Simulation summary

Calculations on Y2CuAgSn in Pm with DFT-HSE06 yield a calculated energy gap of 0.0 eV. With GW (G₀W₀@r2SCAN), we obtain for ZnHgSn2O6 in R3 a calculated energy gap of 2.0 eV. With DFT-HSE06, we obtain for kesterite Cu2ZnSiTe4 a calculated energy gap of 1.4 eV. In the lab, Cu2ZnSiTe4 (stannite, I-42m) shows a band gap of 1.47 eV (300 K, direct). With DFT-HSE06, we obtain for RbK2TeF in P4/mmm a calculated energy gap of 3.1 eV. With DFT (LDA), we obtain for TiMnRhPb in F-43m a calculated energy gap of 0.0 eV. Calculations on KLi2PS4 in I-42m with AK13 yield a calculated energy gap of 3.7 eV. Calculations on YCd2SbO6 in R3 (+2.25% shear strain between [0001] and [11-20]) with DFT-PBEsol yield a calculated energy gap of 1.8 eV. Calculations on LiYPdGe in F-43m with PBE0 yield a calculated energy gap of 1.3 eV. Calculations on HfAgGe in P-6m2 with DFT-PBEsol yield a calculated energy gap of 0.0 eV. Calculations on Li2Ba2ZrS5 in C2/m ((001) biaxial strain, ε = -0.5%) with TASK yield a calculated energy gap of 2.0 eV. Calculations on ZnSnO3 in Amm2 (in the unit cell of ZnGeO3) with PBE0+SOC yield a calculated energy gap of 3.0 eV. When ZnSnO3 (phase not stated) is measured, the band gap is 3.5 eV (1e+20 carriers per cm³). Calculations on Li2InGaSe4 in I-42m with DFT-HSE06 yield a calculated energy gap of 2.3 eV. Calculations on MnAlIn in Imma with HSE03 (remark: not the ground state) yield a calculated energy gap of 0.0 eV. Calculations on Mg4BeCdTe6 in Cm with evGW@r2SCAN yield a calculated energy gap of 3.9 eV. With DFT-PBEsol, we obtain for MoAs2 in Fd-3m a calculated energy gap of 0.0 eV. As measured, MoAs2 (C2/m) has a band gap of 0 eV (a metal, no gap). With DFT-r2SCAN, we obtain for InGa2NAs2 in Cm a calculated energy gap of 0.0 eV. With TPSSh, we obtain for InAl4Sb4P in Cm a calculated energy gap of 1.3 eV. With DFT-HSE06, we obtain for fcc Ir in Fm-3m ((111) plane strained biaxially by +1.6%, remaining dimensions unchanged) a calculated energy gap of 0.0 eV. Experiment gives unstrained Ir (Fm-3m) a band gap of 0 eV (a metal, no gap). With DFT-HSE06, we obtain for LaYBiTe in Cm a calculated energy gap of 0.0 eV. Calculations on ScInSe2 in P63/mmc (+2% biaxial strain in the (0001) plane, other dimensions held) with B1WC yield a calculated energy gap of 0.7 eV. Calculations on Ge7C in Amm2 (-0.8% biaxial strain in the (001) plane) with SOGGA yield a calculated energy gap of 0.0 eV. Calculations on AlBP2 in P3m1 with mBEEF yield a calculated energy gap of 1.0 eV. With r2SCAN+D3(BJ), we obtain for P4Se4Br3Cl in Cm a calculated energy gap of 0.8 eV. Calculations on Ti2Se in P4/nmm with DFT-HSE06 yield a calculated energy gap of 0.0 eV.